- FeAg₂F₄ (P4₁22, No. 91): PBE+U maximum atom-resolved spin moment 3.780 μB
- NiO (R3̄m, No. 166), under biaxial strain of +2.4% in the (112̄0) plane: WC maximum atom-resolved spin moment 1.303 μB; vs measured: unstrained NiO (NaCl type, rhombohedrally distorted, R-3m): ordered moment = 1.8 μB (for Ni)
- Mn₂Sb₂Al₂O₉ (Pbam, No. 55): PBE+U maximum atom-resolved spin moment 4.040 μB
- Gd2Ir2RhAl9 (Cmcm): PBE+U maximum atom-resolved spin moment 6.930 μB
- MnMgO₂ (Cm, No. 8): PBE+U (remark: not the ground state) maximum atom-resolved spin moment 4.481 μB
- HgCr₂Ca₅ (Ibam, No. 72): GGA-PBE maximum atom-resolved spin moment 3.540 μB
- NiZrF6 (Fm-3m): r²SCAN maximum atom-resolved spin moment 1.810 μB
- FeTe, two-dimensional crystal: GGA-PBE maximum atom-resolved spin moment 1.899 μB
- MnHg2Te3 (Cm), +3% shear strain between [010] and [001]: GGA-PBE maximum atom-resolved spin moment 4.702 μB, strain energy 1.033 meV atom⁻¹, stress in shear 0.314 GPa
- Sr2ScMn3O7 (Pmmm): PBE+U maximum atom-resolved spin moment 4.230 μB
- Co₂K₂B₂O₇ (P3̄1c, No. 163): PBE+U maximum atom-resolved spin moment 3.010 μB
- CrAgO₂ (C2/m, No. 12), under biaxial strain of -3% in the (100) plane: GGA-PBEsol maximum atom-resolved spin moment 2.640 μB, strain energy 17.00 meV atom⁻¹, mean in-plane normal stress in the tension-positive convention -7.707 GPa
- RbGd2Au3Te5 (Cmcm): PBE+U maximum atom-resolved spin moment 6.890 μB
- CoPbLiF₆ (P321, No. 150): r²SCAN maximum atom-resolved spin moment 3.220 μB
- MnBi2P2I2 (R-3m), -1% biaxial strain in the (0001) plane: rev-vdW-DF2 maximum atom-resolved spin moment 4.041 μB, strain energy 1.573 meV atom⁻¹, mean in-plane normal stress in the tension-positive convention -0.841 GPa
- Nb₂ZnCo₂O₈ (C2/c, No. 15): PBE+U maximum atom-resolved spin moment 2.680 μB
- MoFeMn₂O₆ (P1, No. 1): r²SCAN maximum atom-resolved spin moment 4.460 μB; vs measured: MoFeMn2O6 (R3): ordered moment = 4 μB (for Mn, 10 K, powder neutron diffraction)
- SnVS₄ (P3m1, No. 156): LDA (VWN) maximum atom-resolved spin moment 0.984 μB
- NiSbP (P2₁3, No. 198): GGA-PBE maximum atom-resolved spin moment 0.000 μB
- K3GdF6 (P21/c): PBE+U maximum atom-resolved spin moment 6.830 μB
- W₂MnRbO₈ (C2/c, No. 15): r²SCAN maximum atom-resolved spin moment 3.710 μB
- NiCrSe₂ (P3̄m1, No. 164): HSE maximum atom-resolved spin moment 3.248 μB
- VSeTe, two-dimensional crystal, +1% uniaxial strain along the shortest lattice vector: GGA-PBE maximum atom-resolved spin moment 1.065 μB, strain energy 0.649 meV atom⁻¹, uniaxial stress (tension positive) 0.633 N/m
- MnCdTe₂ (Cmmm, No. 65): r²SCAN maximum atom-resolved spin moment 4.373 μB